At the r²SCAN level, monoclinic MgAgScSe₃ (Cm, #8) (on the lattice of MgAgGaSe3) shows an average nearest-neighbor distance of 2.513 angstrom and a mean distance d_avg of the 4 nearest atoms from the Sc site of 2.532 angstrom. At the r²SCAN level, monoclinic Hf₂V₂C₃ (C2/m, #12) shows a ΔEf of -0.91 eV/atom. At the SevenNet-l3i5+D3(BJ) (machine-learned potential) level, trigonal NaMgBiI₆ (P312, #149) shows a volume per atom of 38.0 A^3/atom. According to HSE06+D3, Xe (Fm-3m) (remark: doubtful: two programs disagree under rVV10) has a volume per atom of 72.0 A^3/atom. According to r²SCAN, orthorhombic Fe₅PdNi₆ (Cmmm, #65) (-4.5% uniaxial strain along [100], other dimensions held) has a computed energy gap of 0.00 eV. At the DFT-LDA level, monoclinic Ga₂Ti₂O₇ (C2/m, #12) (remark: doubtful: it includes the strain energy of another functional's geometry) shows a ΔEf of -2.76 eV/atom. According to DFT-LDA, tetragonal Au₃Cu (I4/mmm, #139) has a volume per atom of 15.4 A^3/atom. Experiment gives Au3Cu (Pm-3m) a volume of 17.07 Å³/atom (diffraction). According to rev-vdW-DF2, trigonal GeGaPSe (P3m1, #156) has a C33 of 26.64 GPa, a C44 of 13.82 GPa and a Poisson's ratio from the Hill-averaged bulk and shear moduli of 0.220. At the r2SCAN+D3(BJ) level, trigonal Ta₂HfS₄Te₂ (P3m1, #156) shows a N(E) within ~0.2 eV of EF of 0.849 states/eV per atom. According to r²SCAN, rhombohedral Pb₄ZnSeTe₄ (R3m, #160) has a ΔEf of -0.46 eV/atom. At the PBEsol+D3 level, monoclinic KSbCl₄ (C2/m, #12) (remark: doubtful: it relaxed to a cell whose proportions differ from the given one's by over 8%) shows a hole effective mass mh* harmonically averaged over directions of 1.408 mₑ, a VRH shear modulus G of 9.80 GPa, a Hill-averaged Young's modulus of 26.25 GPa and a Poisson's ratio from the Hill-averaged bulk and shear moduli of 0.339. According to TASK, BiPTe2S4 (P1) (at 2 GPa) (remark: doubtful: the cells may differ in a second way, such as a distortion that only some of them made, so their differences needn't come from the stated change) has a hole effective mass mh* harmonically averaged over directions of 0.488 mₑ. At the Hartree-Fock level, TiSn2Pt2S10 (P3m1) shows a computed energy gap of 6.92 eV. According to HSE, Cr4GeC2As (P-6m2) (remark: doubtful) has a ΔEf of 0.05 eV/atom. According to SevenNet-l3i5 (machine-learned potential), rhombohedral perovskite LaCuO₃ (-2% uniaxial strain along [0001]) has a volume per atom of 11.7 A^3/atom. Measurements on unstrained LaCuO3 (R-3c) find a volume of 11.54 Å³/atom (diffraction). At the GGA-PBEsol level, Cu2MnSiSe4 (Pmn21) shows a volume per atom of 21.1 A^3/atom.